Computed values

r2SCAN+rVV10 run on rhombohedral diantimony tritelluride in R-3m finished: bulk modulus = 31 GPa; vs expt.: bulk modulus = 44.8 GPa (single crystal)
r2SCAN+rVV10 run on rhombohedral YBiSe2 in R-3m finished: magnetic moment = 0.00 μB per atom
r2SCANh run on triclinic Al17O21N3 in P1 finished: formation energy = -3.04 eV per atom
r2SCAN+DMFT at 600 K with a fixed double counting, paramagnetic, with an assumed rate for phonons run on Co2FeGa in Fm-3m finished: resistivity at 600 K by DMFT = 201 μΩ cm, Seebeck coefficient at 600 K by DMFT = -17.7 μV/K
Boltzmann equation in r2SCAN, with Ca's mass set to 87.6 run on dolomite CaMg(CO3)2 in R-3, temperature: 300, mass of: Ca, mass: 87.6 finished: share of the lattice thermal conductivity that is tunnelling between modes at 300 K by the Boltzmann equation in r2SCAN, with one element's mass changed = 5.37 %, share of the heat-carrying phonons' scattering that is by four-phonon collisions at 300 K by the Boltzmann equation in r2SCAN, with one element's mass changed = 11.1 %, free path beyond which half of the heat is carried at 300 K by the Boltzmann equation in r2SCAN, with one element's mass changed = 23.1 nm, lattice thermal conductivity along a at 300 K by the Boltzmann equation in r2SCAN, with one element's mass changed = 6.17 W/(m K), lattice thermal conductivity along b at 300 K by the Boltzmann equation in r2SCAN, with one element's mass changed = 6.17 W/(m K), lattice thermal conductivity along c at 300 K by the Boltzmann equation in r2SCAN, with one element's mass changed = 4.99 W/(m K)
r2SCAN run on cubic Li2PtH6 (lithium hexahydridoplatinate(IV)) in Fm-3m finished: formation energy = -0.42 eV per atom
HSE06 run on monoclinic HfS2Br2 in C2/m finished: calculated least direct gap = 2.61 eV
Boltzmann equation in r2SCAN+U, with Sn's mass set to 47.9 run on Ni4SnGeO8 in Immm, temperature: 300, mass of: Sn, mass: 47.9 (remark: without scattering by spins) finished: mean lattice thermal conductivity at 300 K by the Boltzmann equation in r2SCAN+U, with one element's mass changed = 10.30 W/(m K), lattice thermal conductivity in its best direction at 300 K by the Boltzmann equation in r2SCAN+U, with one element's mass changed = 14.48 W/(m K), lattice thermal conductivity in its worst direction at 300 K by the Boltzmann equation in r2SCAN+U, with one element's mass changed = 8.12 W/(m K), ratio of the best direction's lattice thermal conductivity to the worst's at 300 K by the Boltzmann equation in r2SCAN+U, with one element's mass changed = 1.78, mean lattice thermal conductivity with one isotope of each element at 300 K by the Boltzmann equation in r2SCAN+U, with one element's mass changed = 10.49 W/(m K), lattice thermal conductivity along a at 300 K by the Boltzmann equation in r2SCAN+U, with one element's mass changed = 14.48 W/(m K)
r2SCAN+U run on beta-VTeO4 finished: formation energy = -1.83 eV per atom
r2SCAN run on rhombohedral BaCa2(AsO4)2 in R-3 finished: magnetic moment = 0.00 μB per atom
r2SCAN+U run on orthorhombic LiNiSnO4 in Imma finished: shear modulus = 65 GPa, Young's modulus = 163 GPa
HSE06 run on rhombohedral CuFeO3 in R-3 finished: birefringence at 193 nm on HSE06's bands = 0.073, refractive index at 193 nm on HSE06's bands = 1.70
AMSET (on HSE06's bands) run on tetragonal CuHg2AlS4 in I-42m, wavelength: 940, thickness: 600, diameter: 5, bias: 1.2, gap: HSE06, bands: hse06 finished: mobility of electrons in the photodiode = 148.8 cm²/(V s), mobility of holes in the photodiode = 3.2 cm²/(V s)
r2SCAN run on orthorhombic K2S3 (dipotassium trisulfide) in Cmc2_1 finished: volume = 27.2 Å³ per atom; vs expt.: volume = 27.08 Å³/atom (diffraction)
r2SCAN+rVV10 run on orthorhombic Ti3Sn7O20 in Cmmm finished: bulk modulus = 221 GPa
r2SCAN run on orthorhombic Sr7SiN6 in Pbcn finished: volume = 18.3 Å³ per atom
r2SCAN run on cubic AgTe2 in Pa-3, (100)-oriented surface finished: work function = 4.99 eV
r2SCAN+rVV10 run on MgAl2O4 spinel in Fd-3m finished: volume = 9.4 Å³ per atom; vs expt.: volume = 9.87 Å³/atom (diffraction)
DD-RSH-CAM with spin-orbit coupling run on cinnabar-type HgSe in P3221 finished: calculated excess of the least direct gap over the band gap by DD-RSH-CAM = 0.03 eV
PBEsol, with HSE06's band energies run on MgCd3S4 in P-43m finished: momentum relaxation time of holes = 15 fs, hole mobility from full matrix elements, along the best axis = 22 cm²/(V s), size of the Seebeck coefficient with 10¹⁸ holes per cm³, by that model = 560 μV/K, holes' density-of-states mass on HSE06's bands = 2.02 mₑ, weighted electron mobility, the mobility times the density-of-states mass to the power 3/2 = 27 cm²/(V s), weighted hole mobility, the mobility times the density-of-states mass to the power 3/2 = 63 cm²/(V s)
G₀W₀@r2SCAN run on monoclinic HfS3 (hafnium trisulphide) in P2_1/m, start: r²SCAN finished: least direct gap by G0W0 from r2SCAN = 2.39 eV, excess of the least direct gap over the band gap by G0W0 from r2SCAN = 0.06 eV; vs expt.: HfS3 (monoclinic ZrSe3-type, P21/m): smallest direct gap = 2.3 eV (nanostructure, UV-vis-NIR absorption)
r2SCAN run on perrierite-type Sr4Ti5Si4O22 in C2/m, (010)-oriented surface finished: surface energy = 1.28 J/m²
Boltzmann equation in PET-MAD, on a structure that the potential relaxed and DFT didn't run on beta-lithium metastannate, temperature: 300 finished: mean width of the phonons, as a share of their frequency, at 300 K by the Boltzmann equation in a learned potential = 8.20 %
r2SCAN run on NaSrCu in P-3m1 finished: energy above competing phases = 21 meV/atom, states at Fermi level = 0.55 per eV per atom